V2WN3 in P3, +2% (0001) biaxial strain | rev-vdW-DF2 | density of states within about 0.4 eV of the Fermi level: 0.670 states/eV per atom
RuCo2IrRh2Al6 in Pmm2, Pmm2 ordering, 33% unlike pairs | HSEsol | density of states within about 0.4 eV of the Fermi level: 0.139 states/eV per atom
WGa12 in Im-3 | hybrid DFT (HSE06) | density of states within about 0.4 eV of the Fermi level: 0.242 states/eV per atom
Cu2Sn3GeTe6 in C2/m | AM05 | density of states within about 0.4 eV of the Fermi level: 0.376 states/eV per atom
TaAg3Al2 in P63/mmc, using the TaCu3Al2 cell parameters | hybrid DFT (HSE06) | density of states within about 0.4 eV of the Fermi level: 0.304 states/eV per atom
Pt4CoRhCu8 in P2/m | DFT-LDA | density of states within about 0.4 eV of the Fermi level: 0.639 states/eV per atom | spin polarisation near the Fermi level: -26.33 % | largest spin moment on one atom: 1.499 μB
Ta3SnO8 in P2, using the V3SnO8 cell parameters | DFT (PBEsol) | density of states within about 0.4 eV of the Fermi level: 0.269 states/eV per atom
Na2Sn3GeTe6 in C2/m, using the Ag2Sn3GeTe6 cell parameters | DFT (PBEsol) | density of states within about 0.4 eV of the Fermi level: 0.356 states/eV per atom
SnPbGe2 in Pmc21 | DFT (PBEsol) | density of states within about 0.4 eV of the Fermi level: 0.146 states/eV per atom
Nb8Ta3AlMo4 in Pm-3m | DFT (PBEsol) | density of states within about 0.4 eV of the Fermi level: 0.896 states/eV per atom
magnetite (Fe3O4) in Fd-3m, uniaxially strained by -1% along [110] | DFT (r2SCAN) | density of states within about 0.4 eV of the Fermi level: 0.416 states/eV per atom | spin polarisation near the Fermi level: -69.33 % | largest spin moment on one atom: 3.825 μB | energy relative to the unstrained cell: -1.911 meV/atom | uniaxial stress, positive in tension: -0.359 GPa [observed: unstrained Fe3O4 (Fd-3m): ordered moment 3.82 μB (for Fe, A site, polarized neutron diffraction)]
VAu4 in I4/m, all spins aligned parallel | DFT (PBEsol) | density of states within about 0.4 eV of the Fermi level: 0.809 states/eV per atom | spin polarisation near the Fermi level: 66.88 % | largest spin moment on one atom: 1.600 μB [observed: VAu4 (I4/m): ordered moment 1 μB (for V, pulsed-field magnetization)]
VPt4S3Se7 in P3m1 | v2-sregTM | density of states within about 0.4 eV of the Fermi level: 0.260 states/eV per atom | spin polarisation near the Fermi level: 56.83 % | largest spin moment on one atom: 1.422 μB
Fe6Si3N2 in R-3m, under 6 GPa | DFT (PBEsol) | density of states within about 0.4 eV of the Fermi level: 0.862 states/eV per atom | spin polarisation near the Fermi level: -11.41 % | largest spin moment on one atom: 1.784 μB
MgCdMn4S2Se4 in P1, using the MgCdZn4S2Se4 cell parameters | DFT (PBEsol) | density of states within about 0.4 eV of the Fermi level: 0.302 states/eV per atom | spin polarisation near the Fermi level: -47.69 % | largest spin moment on one atom: 4.190 μB
Cu3Ag6In2 in C2/m | MS1 | density of states within about 0.4 eV of the Fermi level: 0.287 states/eV per atom
PtNi3Cu2 in P-3m1 | HSEsol | density of states within about 0.4 eV of the Fermi level: 0.238 states/eV per atom | spin polarisation near the Fermi level: -9.50 % | largest spin moment on one atom: 0.991 μB
V6Cr2Mo3In in Immm, under 3 GPa | DFT (r2SCAN) | density of states within about 0.4 eV of the Fermi level: 0.763 states/eV per atom
WPO4F in C2/c, (001)-plane biaxial strain: +2%, cell clamped out of plane | DFT (PBEsol) | density of states within about 0.4 eV of the Fermi level: 0.715 states/eV per atom | energy relative to the unstrained cell: 4.676 meV/atom | mean in-plane stress, positive in tension: 3.325 GPa
Zr8In4Cd3Ga in I4/mmm | SCAN | density of states within about 0.4 eV of the Fermi level: 0.683 states/eV per atom
CeIr3 in R-3m, uniaxially strained by -1.6% along [11-20] | BEEF-vdW | density of states within about 0.4 eV of the Fermi level: 1.885 states/eV per atom | energy relative to the unstrained cell: 2.973 meV/atom | uniaxial stress, positive in tension: -3.081 GPa
TiRu6Si5 in Cmmm, uniaxially strained by -0.5% along [010] | hybrid DFT (HSE06) | density of states within about 0.4 eV of the Fermi level: 0.092 states/eV per atom | energy relative to the unstrained cell: 0.293 meV/atom | uniaxial stress, positive in tension: -1.525 GPa
Hf2NiCu3AlGa in P3m1, at 2.5 GPa | DFT-LDA | density of states within about 0.4 eV of the Fermi level: 0.426 states/eV per atom
Li3MgIr4Zn4 in Cm | WC | density of states within about 0.4 eV of the Fermi level: 0.606 states/eV per atom